{"compound": "rock-salt YN", "space_group": "Fm-3m", "system": "(001) surface, 12.1 Å film", "method": "BLYP", "E_vac − E_CBM [eV]": 2.3}
{"compound": "BiSbTe3", "space_group": "P2_1/m, monoclinic", "system": "2D slab, 2-layer-thick film", "method": "PBE+D3(BJ)", "E_vac − E_CBM [eV]": 4.3}
{"compound": "beta-molybdenum digermanide", "space_group": "I4/mmm, tetragonal", "system": "(101) face, 12.4-Å-thick slab", "method": "DFT (PBE)", "nearest-neighbor distance averaged over all atoms [angstrom]": 2.662, "film thickness (nucleus to nucleus) [angstrom]": 11.25, "minimum atomic pair distance r_min [angstrom]": 2.630}
{"compound": "Si4C3Ge", "space_group": "P-4m2, tetragonal", "system": "neutral antisite silicon on the germanium sublattice, 32 atoms/cell", "method": "r2SCAN meta-GGA", "mean radial shift ⟨Δr⟩ of the defect's first neighbours (negative if inward) [angstrom]": -0.036, "maximum displacement of a host atom from its unrelaxed position [angstrom]": 0.037}
{"compound": "NaLaAg2Zn2", "space_group": "Cm", "method": "DFT (PBE)", "remark": "doubtful: it includes the strain energy of another functional's geometry", "enthalpy of formation [eV per atom]": -0.1}
{"compound": "Ca3Ag3As2P", "space_group": "P-62c, hexagonal", "method": "DFT-LDA", "remark": "doubtful: it includes the strain energy of another functional's geometry", "enthalpy of formation [eV per atom]": -0.9}
{"compound": "rutile GeO2", "space_group": "P42/mnm", "system": "neutral O interstitial, under -2% of biaxial strain in the (001) plane, 24-atom cell, Ge-rich", "method": "DFT (PBE)", "E_f [eV]": 6.3}
{"compound": "ordered Sc0.8Al0.2N", "space_group": "C2/m, monoclinic", "method": "HSE06 hybrid DFT", "calculated band gap [eV]": 1.3}
{"compound": "AlB2N3", "space_group": "Cm, monoclinic", "system": "(010) face, 5.3-Å-thick slab", "method": "HSE06@PBE", "calculated band gap [eV]": 3.7}
{"compound": "gallium(II) sulfide (GaS)", "system": "neutral antisite sulfur on the gallium sublattice in a sheet, supercell of 36 atoms, under sulfur-rich conditions", "method": "DFT-LDA", "remark": "doubtful: it includes the strain energy of another functional's geometry", "E_f [eV]": 1.4}
{"compound": "Tl2Ga2Te3Se", "space_group": "Fmm2, orthorhombic", "method": "PW91", "remark": "doubtful: it includes the strain energy of another functional's geometry", "enthalpy of formation [eV per atom]": -0.4}
{"compound": "GaAl2PAs2", "space_group": "P3m1, trigonal", "method": "HSE06@PBE", "calculated band gap [eV]": 1.9}
{"compound": "Mo3GeSi5", "space_group": "Fmm2, orthorhombic", "system": "neutral molybdenum vacancy (next to 1 Ge and 9 Si), 27 atoms/cell", "method": "r2SCAN+SOC", "remark": "doubtful: the average over energy may be far from the value at the Fermi level itself, and can even change the other way", "electronic DOS in a window of about ±0.4 eV centered on the Fermi energy [states/eV per atom]": 0.139}
{"compound": "NaO2", "system": "(010) film, about 8 Å thick, with C for the outermost O", "method": "r2SCAN meta-GGA", "electronic DOS in a window of about ±0.2 eV centered on the Fermi energy [states/eV per atom]": 0.264}
{"compound": "Li3AlGa2O6", "space_group": "C2/m, monoclinic", "system": "(100) face, 12.6-Å-thick slab", "method": "PBE+D3(BJ)", "E_vac − E_CBM [eV]": 5.1}
{"compound": "HfTaSe4", "system": "sheet", "method": "DFT (PBE)", "work function [eV]": 4.8}
{"compound": "zinc-blende InAs", "space_group": "F-43m", "system": "Al substituting for In, 1 in 16", "method": "DFT (PBE)", "unit-cell parameter a [angstrom]": 6.158, "average distance from the dopant site to its 4 nearest neighbors [angstrom]": 2.516, "volume change per atom [%]": -1.443}
{"compound": "InGaSSe", "space_group": "Cm, monoclinic", "method": "vdW-DF2", "harmonic mean of the directional hole effective masses [m0]": 0.206}
{"compound": "MnP-type PdSi", "space_group": "Pnma", "system": "(100) surface, 11.2 Å film", "method": "r2SCAN meta-GGA", "calculated band gap [eV]": 0.0, "expt.": "bulk PdSi (B31, Pnma): band gap 0 eV (a metal, no gap)"}
{"compound": "V3Mn", "space_group": "Cmmm", "system": "(010) surface, 6.4 Å film", "method": "DFT (PBE)", "remark": "doubtful", "calculated band gap [eV]": 0.0}
{"compound": "LiCu2F5", "space_group": "Cmcm, orthorhombic", "method": "DFT (PBEsol)", "net spin moment [Bohr magnetons per atom]": 0.2}
{"compound": "α-germanium monosulfide", "system": "2D slab, 2-layer-thick film", "method": "rev-vdW-DF2", "remark": "doubtful", "cleavage energy [J m⁻²]": 0.5}
{"compound": "titanium(III) oxychloride (TiOCl)", "space_group": "Pmmn, orthorhombic", "method": "r2SCAN+D3(BJ)", "unit-cell parameter a [angstrom]": 3.247, "b lattice parameter [angstrom]": 4.003, "c [angstrom]": 7.403, "crystal density [g/cm³]": 3.428, "nearest-neighbor distance averaged over all atoms [angstrom]": 2.139, "average interlayer distance d [angstrom]": 7.403, "expt.": "a = 3.361, b = 3.786, c = 8.045 Å (diffraction, on the paper's own axes), density 3.14 g/cm³ (298 K)"}
{"compound": "ordered GaTe0.75S0.25", "space_group": "Cm, monoclinic", "method": "r2SCAN+D3(BJ)-ATM", "cell volume per atom [Å³ per atom]": 28}